{"compound": "Ti6Mn3TlCd2", "space_group": "Cmmm", "method": "r²SCAN", "ρ_calc [g/cc]": 7.657, "nearest-neighbor distance averaged over all atoms [angstrom]": 2.656, "unit-cell parameter a [angstrom]": 4.305, "b [angstrom]": 12.93, "c lattice constant [angstrom]": 6.866, "mean distance d_avg of the 12 nearest atoms from the Cd site [angstrom]": 2.987}
{"compound": "TaRu5Si4", "space_group": "P4/mmm", "system": "-0.75% biaxial strain in the (110) plane", "method": "GGA-PBEsol", "remark": "without LO-TO splitting", "highest phonon wavenumber at q = 0 (without LO–TO splitting) [cm-1]": 466}
{"compound": "HfTeS4", "space_group": "C2/m, monoclinic", "method": "r2SCAN+D3(BJ)+SOC", "atomic volume [Å³/atom]": 24}
{"compound": "PbRhF6", "space_group": "R-3, rhombohedral", "method": "r²SCAN", "net spin moment [μB per atom]": 0.1}
{"compound": "Sr2LaNbO6", "space_group": "R-3, rhombohedral", "method": "r²SCAN", "static dielectric constant κ": 61, "observed": "Sr(La0.5Nb0.5)O3 (alloy, P21/c): static permittivity 37 (ceramic, microwave)"}
{"compound": "zirconium diselenide", "space_group": "R-3m, rhombohedral", "method": "r2SCAN+rVV10", "lowest zone-center optical phonon frequency (negative if imaginary) [cm-1]": 113.9}
{"compound": "KAuC2", "space_group": "P4_2/mmc, tetragonal", "method": "LDA", "remark": "doubtful: it relaxed to a cell whose proportions differ from the given one's by over 8%; without LO-TO splitting", "highest phonon wavenumber at q = 0 (without LO–TO splitting) [cm-1]": 2061, "observed": "KAuC2 (P4/mmm): highest zone-centre phonon 1997 cm⁻¹ (powder, Raman)"}
{"compound": "VAl3", "space_group": "Pm-3m", "system": "at 12 GPa", "method": "HISS", "atomic volume [Å³/atom]": 13}
{"compound": "wakefieldite (yttrium orthovanadate)", "method": "WC", "remark": "doubtful: it includes the strain energy of another functional's geometry", "E_form [eV atom⁻¹]": -3.2}
{"compound": "TaNb2C2", "space_group": "R-3m", "method": "r²SCAN", "unit-cell parameter a [angstrom]": 3.151, "c lattice constant [angstrom]": 22.48, "ρ_calc [g/cc]": 10.07, "nearest-neighbor distance averaged over all atoms [angstrom]": 2.194}
{"compound": "Ti2RhNi", "space_group": "P4/mmm, tetragonal", "method": "GGA-PBEsol", "elastic stiffness constant C13 [GPa]": 170.6, "elastic stiffness constant C33 [GPa]": 241.4, "elastic stiffness constant C44 [GPa]": 56.33, "Poisson's ratio (Voigt–Reuss–Hill average)": 0.381, "vL (polycrystal) [km/s]": 5.788, "S-wave velocity of the polycrystalline material [km/s]": 2.538}
{"compound": "Al5P2As2Bi", "space_group": "R3m", "method": "PET-OMat-S (machine-learned potential)", "remark": "without LO-TO splitting", "highest phonon wavenumber at q = 0 (without LO–TO splitting) [cm-1]": 430}
{"compound": "Mn8SeTe7", "space_group": "P3m1, trigonal", "system": "lattice parameters set to Zn8SeTe7 values", "method": "r²SCAN", "nearest-neighbor distance averaged over all atoms [angstrom]": 2.613, "mean distance d_avg of the 4 nearest atoms from the Mn site [angstrom]": 2.628}
{"compound": "InCdSb", "space_group": "P6_3mc, hexagonal", "method": "PET-MAD-S 1.6 (machine-learned potential)", "remark": "without LO-TO splitting", "highest phonon wavenumber at q = 0 (without LO–TO splitting) [cm-1]": 125}
{"compound": "In3GaNAs3", "space_group": "Cm, monoclinic", "method": "r²SCAN", "ρ_calc [g/cc]": 5.793, "nearest-neighbor distance averaged over all atoms [angstrom]": 2.363, "unit-cell parameter a [angstrom]": 13.51, "b [angstrom]": 4.020, "c lattice constant [angstrom]": 7.021, "lattice angle β of the conventional cell [°]": 101.0}
{"compound": "GeSe2", "space_group": "Pbcn", "method": "GGA-PBEsol", "atomic volume [Å³/atom]": 23}